How well do first-principles methods describe Ba5P5I3 (C2/m)?

Volume. Calculations give 35.11 Å³/atom with r2SCAN+rVV10. Measurements give 35.28 Å³/atom (diffraction).